Computed values

crystal  symmetry  case  observed  functional  remark  result
wurtzite cadmium selenide  -  Nb atom occupying a Cd lattice site, 12.5% Nb doping  undoped CdSe (P63mc): band gap = 1.8 eV (0 K)  DSH  doubtful: the moment doesn't fit the electron count, so bands are partly filled on this k-mesh  computed widest gap near the Fermi level 0.898 eV; computed gap between filled and empty levels 0.000 eV; net spin moment of the cell 2.75 μB; largest spin moment on one atom 1.885 μB
scandium vanadate  C2/c  Ru atom occupying a vanadium lattice site, site fraction 1/4  undoped ScVO4 (I41/amd): optical gap = 3.49 eV (77 K, lowest band of the luminescence excitation spectrum)  DD-r²SCANH  doubtful  computed widest gap near the Fermi level 2.099 eV
BiYK2S4  P2/m  Cd atom occupying a Bi lattice site, site fraction 1/4  -  LDA  -  computed widest gap near the Fermi level 2.410 eV; computed gap between filled and empty levels 0.000 eV
TiO2-II  Pbcn  Ir substituting for Ti, 1 in 8  TiO2 (Pbcn): band gap = 3.18 eV (powder, nanostructure, valence-loss EELS and UV-VIS diffuse reflectance)  HSE06  doubtful  computed widest gap near the Fermi level 1.471 eV
Cd2Zn3SSe4  C2  -  -  PBEsol  -  computed widest gap near the Fermi level 0.975 eV; computed gap between filled and empty levels 0.975 eV
orthorhombic CaZrO3  Pnma  Pb substituting for Ca, 1 in 8  -  TASK  -  computed widest gap near the Fermi level 4.496 eV; computed gap between filled and empty levels 4.496 eV
SbPS4  C2221  Bi substituting for Sb, 1 in 8  -  HSE06  -  computed widest gap near the Fermi level 2.767 eV; computed gap between filled and empty levels 2.767 eV
magnesium germanium arsenide  I-42d  Co atom occupying a Ge lattice site, site fraction 1/10  -  DD-r²SCANH  doubtful: the run may have ended in a false, metastable or unconverged electronic or spin state  computed widest gap near the Fermi level 0.550 eV; net spin moment of the cell 1 μB; largest spin moment on one atom 1.758 μB
Ti2Sn2SSe7  P3m1  -  -  PBE0+SOC  -  computed widest gap near the Fermi level 1.069 eV; computed gap between filled and empty levels 1.069 eV
Ag2BeSiSe4  I-4  Mn atom occupying an Ag lattice site (site 1 of 2), 6.25% Mn doping  -  PBEsol  doubtful: the moment doesn't fit the electron count, so bands are partly filled on this k-mesh  computed widest gap near the Fermi level 1.023 eV; computed gap between filled and empty levels 0.000 eV
CuZnP2O7  C2  neutral Cu interstitial, 33-atom cell  -  r²SCANh  -  computed widest gap near the Fermi level 1.953 eV; computed gap between filled and empty levels 0.141 eV; net spin moment of the cell 2 μB; largest spin moment on one atom 0.624 μB
lead hafnate  R3m  neutral Pb vacancy, 35 atoms/cell  undoped PbHfO3 (perovskite, Pbam): band gap = 3.4 eV (optical measurement)  LDA  -  computed widest gap near the Fermi level 3.380 eV; computed gap between filled and empty levels 0.000 eV